DFT results

r2SCAN gives NaLi<sub>2</sub>YP<sub>2</sub> [No. 164] (on the lattice of NaLi2AcP2) a lowest optical phonon at the zone centre (negative if imaginary) of 89.03 cm⁻¹, a mean electronic relative permittivity of 8.708 and a long-wavelength refractive index (mean over directions) of 2.951. r2SCAN0 gives MgZn2S3 [I-4m2] a calculated smallest direct gap of 4.648 eV. GW (G0W0 from HSE06) predicts that MgZn5Te6 [P3m1] has a calculated band gap of 2.75 eV. SevenNet-l3i5 (machine-learned potential) predicts that Eu<sub>2</sub>O<sub>2</sub>Se [No. 164] (-3% uniaxial strain along [11-20]) has a volume of 19.3 Å³/atom. LDA gives YPb<sub>2</sub>NbO<sub>6</sub> [No. 12] an energy of formation of -2.62 eV/atom. r2SCAN gives ordered Cd<sub>0.75</sub>Zn<sub>0.25</sub>O [No. 215] (+1% biaxial strain in the (110) plane) a lowest optical phonon at the zone centre (negative if imaginary) of 75.11 cm⁻¹. PBEsol predicts that γ-Mg<sub>2</sub>GeO<sub>4</sub> (-2% biaxial strain in the (001) plane) (remark: without LO-TO splitting) has a top optical phonon of 768 cm-1. In the lab, unstrained Mg2GeO4 (Fd-3m) shows a highest zone-centre phonon of 777 cm⁻¹ (powder, Raman). r2SCAN gives ferroelectric orthorhombic ZrO<sub>2</sub> (-1% biaxial strain in the (010) plane) an energy relative to the unstrained cell of 2.820 meV/atom and a mean in-plane stress, positive in tension of -4.002 GPa. HSE06 predicts that InAlGaAs<sub>2</sub>P [No. 8] has a calculated band gap of 1.22 eV. PBEsol gives Sr<sub>2</sub>GeSe<sub>3</sub> [No. 164] a shear modulus (Hill average) of 30.75 GPa, a Young's modulus (Hill average) of 76.83 GPa, an elastic constant C11 of 88.20 GPa, an elastic constant C12 of 24.58 GPa and an elastic constant C13 of 38.25 GPa. PBEsol gives Gd<sub>3</sub>YO<sub>4</sub>F<sub>4</sub> [No. 8] a volume of 13.4 Å³/atom. PBEsol predicts that LiTaPtCd [No. 216] has a volume of 15.5 Å³/atom. TM predicts that Al<sub>2</sub>NP [No. 8] (-1% uniaxial strain along [100]) has a volume of 14.5 Å³/atom. PBEsol+SOC predicts that fluorite-type AuIn<sub>2</sub> (+0.8% uniaxial strain along [111]) has a volume of 23.2 Å³/atom. Measurements on unstrained AuIn2 (Fm-3m) find a volume of 22.91 Å³/atom (diffraction). PET-OMat-S (machine-learned potential) gives TiMoPtAl<sub>5</sub> [No. 25] an energy of formation of -0.49 eV/atom. MACE-MPA-0 (machine-learned potential) predicts that RbInSe [Cmcm] (-1% uniaxial strain along [010]) has an energy relative to the unstrained cell of 0.329 meV/atom and a uniaxial stress, positive in tension of -0.296 GPa. LDA gives Cd4SeTe3 [I-42m] an energy of formation of -0.40 eV/atom. PBEsol gives Cs2RbKCl3F [Pm] a transverse speed of sound in a polycrystal of 1.289 km/s and an elastic Debye temperature of 131.4 K. MACE-MPA-0 (machine-learned potential) gives SnB<sub>2</sub>ZrS<sub>3</sub>O<sub>3</sub> [No. 1] (remark: without LO-TO splitting) a top optical phonon of 1203 cm-1. PBEsol predicts that ordered CdTe<sub>0.25</sub>Se<sub>0.75</sub> [No. 221] has a volume of 23.6 Å³/atom. EAM (force field) predicts that Pd<sub>2</sub>AuCu [No. 123] has a volume of 14.6 Å³/atom. HSE06+D3(BJ) predicts that ordered Ga<sub>0.5</sub>Al<sub>0.5</sub>Te<sub>0.125</sub>Se<sub>0.875</sub> [No. 156] (-2% uniaxial strain along [11-20]) has a calculated band gap of 0.86 eV. PET-OMAD-S (machine-learned potential) gives CaPbSSe [No. 160] an elastic constant C44 of 41.65 GPa, a Poisson's ratio (Hill average) of 0.267, a longitudinal speed of sound in a polycrystal of 3.904 km/s, a transverse speed of sound in a polycrystal of 2.200 km/s and an elastic Debye temperature of 247.0 K. LDA gives YAl [Pm-3m] a volume of 22.0 Å³/atom. MVS gives LuInSe<sub>2</sub> [No. 38] (remark: doubtful) a mean electron mass of 0.14 m_e. PBEsol predicts that Mg<sub>3</sub>Hg<sub>3</sub>S<sub>4</sub>Te<sub>2</sub> [No. 156] has a lowest optical phonon at the zone centre (negative if imaginary) of 15.83 cm⁻¹. PBEsol predicts that CsK<sub>2</sub>Tl<sub>2</sub>H<sub>5</sub> [No. 12] has a density of 4.840 g/cm³, a mean distance to the nearest neighbour of 2.593 Å, a lattice constant a of 12.46 Å, a lattice constant b of 4.023 Å, a lattice constant c of 9.796 Å and a β of the conventional cell of 119.2 °. r2SCAN gives CsRbP2F8 [C2] an elastic Debye temperature of 153.7 K. r2SCAN predicts that ordered NaIn<sub>0.5</sub>Ga<sub>0.5</sub>S<sub>2</sub> [No. 82] has a static permittivity of 7.6. r2SCAN gives ordered Al<sub>0.5</sub>Ga<sub>0.5</sub>Sb<sub>0.75</sub>As<sub>0.25</sub> [No. 156] a hole mass (harmonic mean over directions) of 0.145 m_e. r2SCAN predicts that ordered Zr<sub>0.5</sub>Ti<sub>0.5</sub>NbN<sub>2</sub> [No. 25] has a phonon-limited resistivity at 300 K of 29.0 μΩ cm. PBE0 gives MgCN<sub>2</sub> [No. 166] (+2.25% shear strain between [11-20] and [1-100]) a calculated smallest direct gap of 6.580 eV, an energy relative to the unstrained cell of 0.909 meV/atom and a shear stress of 1.186 GPa.